| Formula | Space group | Case | Method | V/N [Å^3/atom] | measured |
|---|---|---|---|---|---|
| LiVF4 | I41md | +3.6% biaxial strain in the (100) plane | PBEsol | 11.3 | - |
| Al$_4$Ba | I4/mmm | +1.5% biaxial strain in the (001) plane | PBEsol | 23.5 | - |
| GaInP$_2$ | P3m1 | - | revPBE+D3(BJ) | 22.4 | - |
| Ir$_5$Mo$_7$Pt$_3$W | Pm | +2% uniaxial strain along [001] | r²SCAN+rVV10 | 15.0 | - |
| HfN | P63/mmc | - | r2SCAN | 11.5 | HfN (Fm-3m): volume = 11.53 Å³/atom (diffraction) |
| Cd$_3$STe$_2$ | P3m1 | - | PBEsol | 30.9 | - |
| GeSiSn$_2$ | Pmm2 | +1.5% biaxial strain in the (001) plane | GFN1-xTB (tight binding) | 27.9 | - |
| GeO$_8$Ti$_3$ | P3m1 | +1% biaxial strain in the (11-20) plane | GFN1-xTB (tight binding) | 21.0 | - |